monoclinic SnSi₅As₈ (Pm, monoclinic); DFT-r2SCAN; ΔHf 0.10 eV atom⁻¹
cubic Nb₃W₅ (Im3̄m, cubic); OFR2; atomic volume 16.4 Å³/atom
hcp Ag (P63/mmc), +4.5% shear strain between [0001] and [11-20]; DFT-PBEsol; density of states within about 0.2 eV of the Fermi energy 0.282 states/eV per atom; average band velocity magnitude at EF 13.13 10⁵ m/s; strain energy 2.503 meV per atom; τ_shear 1.200 GPa
cubic LiLuPdSn (F4̄3m, cubic); HISS+SOC; atomic volume 18.1 Å³/atom
orthorhombic Na₂AgCl₃ (Immm, orthorhombic); DFT-PBEsol; electron effective mass m* 0.37 m0
hexagonal Li₂Sr₂PAs (P6̄m2, hexagonal); PET-OMat-S (machine-learned potential); atomic volume 23.2 Å³/atom
tetragonal BaAuP (I4₁md, tetragonal); DFT-PBEsol; atomic volume 24.6 Å³/atom
trigonal Li₂H₆PtO₆ (P3̄, trigonal), (0001)-plane biaxial strain: -2.25%; B1WC; theoretical VBM–CBM gap 4.38 eV
trigonal Sr₂LaFe₃O₉ (P3̄m1, trigonal); DFT-r2SCAN; density of states within about 0.4 eV of the Fermi energy 0.219 states/eV per atom; spin polarization near EF -10.45 %; maximum site-projected spin moment 3.413 μB; vs observed: Sr2LaFe3O9 (P-3c1): ordered moment = 2.53 μB (for Fe, 5 K, neutron powder diffraction)
SrRuCuSi2 (I-4m2); AM05; theoretical VBM–CBM gap 0.00 eV
rhombohedral Al₅As₂Bi₃ (R3m, rhombohedral); DFT-PBEsol; lowest Γ-point phonon frequency excluding acoustic modes (imaginary reported as negative) 26.70 cm⁻¹
hexagonal SiSn (P6̄m2, hexagonal), at 1.5 GPa; rMS-RPBEl; theoretical VBM–CBM gap 0.38 eV